At the r²SCAN+rVV10 level, LiH5TeO6 in P1 shows a computed band gap of 3.70 eV. According to HSE06, AlTiMoO6 in Cmmm has a computed band gap of 1.79 eV. According to r²SCAN+rVV10, RbPd2Br5 in C2/c has a computed band gap of 0.67 eV. At the rev-vdW-DF2 level, LiSr2Pt3 in R-3m shows a computed band gap of 0.00 eV. At the PBE0 level, RbF3 in C2/m shows a computed band gap of 5.27 eV. According to r²SCAN+rVV10, PbCdI2Br2 in C2/m has a computed band gap of 2.88 eV. According to r2SCAN, Ti6PbBi in F4_132 has a computed band gap of 0.00 eV. At the HSE06 level, OsSbTe in P2_1/c shows a computed band gap of 1.65 eV. At the HSE06 level, TlLuTe2 in R-3m shows a computed band gap of 0.96 eV. According to r2SCAN, TaNF in C2 has a computed band gap of 0.00 eV. As measured, Mg2SiO4 (forsterite, Pnma) has a band gap of 8.8 eV (298 K, approximate value). At the DD-r²SCANH level, Mg2SiO4 in Imma shows a computed band gap of 7.96 eV. At the HSE06 level, TlBa2TaO6 in R-3 shows a computed band gap of 3.84 eV. At the r2SCAN level, Ba2SrTeO6 in C2/m shows a computed band gap of 4.25 eV. According to r²SCAN+U, Ca3Co5O10 in Cm has a computed band gap of 1.33 eV. According to r2SCAN, NaPH2 in I-4 has a computed band gap of 2.91 eV. When As (Cmce) is measured, the band gap is 0.29 eV (quoted from a scanning tunnelling study). At the r²SCAN+rVV10 level, As (arsenic) in R3 shows a computed band gap of 0.00 eV. According to PBE, LiGd2RuO6 in P2_1/c has a computed band gap of 0.44 eV. At the HSE06 level, CsBa2Ta3O10 in P4/mmm shows a computed band gap of 3.41 eV. According to HSE06, Hf4TaNb3O18 in P1 has a computed band gap of 4.37 eV. At the DD-r²SCANH with spin-orbit coupling level, BaZnF4 (barium zinc fluoride) in Cmc2_1 shows a computed band gap of 10.34 eV. According to HSE06, Cs2LiBiF6 in Fm-3m has a computed band gap of 6.25 eV. According to HSE06+D3, PdPtBr4 in P-1 has a computed band gap of 1.42 eV. According to HSE06, Mg5S3Cl4 in C2/m has a computed band gap of 4.73 eV. According to PBE, K2CaBeF6 in Fm-3m has a computed band gap of 7.04 eV. According to HSE06, Cs2TlCl3 in P-3m1 has a computed band gap of 5.08 eV. According to r²SCAN+rVV10, Fe3UO6 in R-3 has a computed band gap of 0.00 eV. At the r²SCAN+rVV10 level, K2Sn(OH)6 (potassium stannate trihydrate) in R32 shows a computed band gap of 4.62 eV. According to HSE06, BaBO2Cl in P2_1 has a computed band gap of 7.06 eV. At the r2SCAN level, CuMn2F6 in C2/m shows a computed band gap of 0.19 eV. At the HSE06 level, Cs2PtHg in Cmcm shows a computed band gap of 0.00 eV. At the r²SCAN+rVV10 level, RbMn2CuP2 in P4/nmm shows a computed band gap of 0.18 eV. At the HSE06 level, HoCuS2 in Pnma (remark: 4f levels left out) shows a computed band gap of 2.60 eV.